Computed values

formula, symmetry, case, experiment, method, remark, result
2H-zinc(II) selenide, -, "ε_[11-20] = -3%, uniaxial", unstrained ZnSe (P63mc): volume = 22.39 Å³/atom (diffraction), DFT-PBEsol, -, volume per atom 22 Å³ per atom
MoAsF6, R-3, -, -, DFT-HSE06, -, net magnetic moment μ 0.4 μB per atom
ordered Mg0.125Zn0.875O, Cm, biaxially strained by -1.6% in the (100) plane, -, DFT-r2SCAN, -, distance from O to its farthest first-shell neighbor 1.979 angstrom; strain along the (100) plane normal 1.903 %
V2Pt2Se5Te3, P3m1, no spin, -, r²SCAN+D3(BJ), doubtful: it includes the strain energy of another functional's geometry, energy relative to the ferromagnetically initialized configuration 414.3 meV per V atom